DFT-r2SCAN run on InGa6Al (Amm2) finished: principal component of the electric field gradient at the indium site = -5.26 ×10²¹ V/m², EFG asymmetry parameter η at the In site = 0.16, modulus of the indium nuclear quadrupole coupling e²Qq/h = 98.2 MHz, highest pure quadrupole resonance frequency of indium = 16.3 MHz, principal component of the electric field gradient at the aluminum site = -0.42 ×10²¹ V/m², EFG asymmetry parameter η at the Al site = 0.10
DFT-r2SCAN run on CoFe₂Pt₂ (No. 12) finished: distance between the nearest iron and cobalt atoms = 2.59 Å, distance between the nearest iron and platinum atoms = 2.61 Å
DFT-HSE06 run on Cs₂S₄SiZn (No. 70) finished: theoretical band gap = 4.45 eV
DFT-r2SCAN run on Pd₂Si (No. 166) finished: cell volume per atom = 14.8 Å³/atom; vs lab value: Pd2Si (P-62m): volume = 13.94 Å³/atom (diffraction)